Computed values

Task: estimate the r²SCAN result for HgCdTe2 (R3m).
Answer: E_f -0.38 eV atom⁻¹

Q: What does HSE give for α-zinc phosphide?
A: The E_f is -0.28 eV atom⁻¹.
When it is measured, the formation enthalpy is -159 kJ/mol (298 K, relative to white phosphorus).

Q: What does r²SCAN give for Nb3Mo2B12 (R-3m)?
A: The magnetization M is 0.00 μ_B/atom.

Q: What does r²SCAN+rVV10 give for monoclinic Hf₄Pt₅S₂₀Sn (C2/m, monoclinic) (gap: G0W0, wavelength: 1310, thickness: 500)?
A: The theoretical Kane energy E_P of the lowest direct interband transition is 0.02 eV.

Task: estimate the HSE result for Rb2HgGe (Cmcm).
Answer: theoretical electronic band gap 0.55 eV

Task: estimate the r²SCAN+rVV10 result for monoclinic CdMg₂Te₄Zn (Cm, monoclinic).
Answer: cell volume per atom 32.3 Å³ per atom

Task: estimate the G₀W₀@r²SCAN (with r²SCAN's spin-orbit coupling added) result for rhombohedral B₂O₆RhSc (R3̄, rhombohedral).
Answer: theoretical direct QP gap (G₀W₀+SOC) 4.05 eV and smallest vertical gap minus band gap by single-shot GW including spin-orbit effects 0.12 eV

Task: estimate the perturbation theory (r²SCAN) result for rhombohedral PtRh₃SbTe₃Y₄ (R3m, rhombohedral) (temperature: 600, bands: hse06, carriers: holes, doping: 19).
Answer: ε_inf specified in the AMSET settings 16.9

Q: What does r²SCAN give for ThCr2Si2-type Co₂ScSi₂?
A: The E_f is -0.72 eV atom⁻¹.

Q: What does PBEsol, from the optical spectrum give for Mg4Pd5Sn4 (P-43m) (wavelength: 633, thickness: 10)?
A: The intraband plasma frequency is 5.98 eV.

Q: What does DD-r²SCANH give for orthorhombic calcium titanate (Pbcm, orthorhombic)?
A: The theoretical electronic band gap is 4.63 eV.
Experimentally, CaTiO3 (orthorhombic perovskite, Pnma) has a band gap of 3.46 eV.

Q: What does r²SCAN give for cubic Cl₃NSc₃ (I4₁32, cubic)?
A: The calculated density is 3.50 g/cm3, the E_compound − E_competing phases is 86 meV atom⁻¹, the cohesive energy is 4.97 eV atom⁻¹ and the density of states at the Fermi level is 0.61 per eV per atom.

Task: estimate the r²SCAN result for pseudobrookite magnesium dititanate.
Answer: E_f -3.18 eV atom⁻¹
Experiment gives it a formation enthalpy of -2509 kJ/mol (298 K, NIST-JANAF thermochemical tables).

Task: estimate the r²SCAN result for rhombohedral C₂Mg₂O₃Ti₃(0001) (R3̄m, rhombohedral).
Answer: surface energy σ 1.72 J m⁻²

Q: What does r²SCAN+U give for triclinic Cu₈O₂₃Sr₁₆ (P1̄, triclinic)?
A: The theoretical electronic band gap is 1.41 eV.

Task: estimate the r²SCAN result for tetragonal AlGeH₄NO₄ (I4̄, tetragonal).
Answer: incompressibility 72 GPa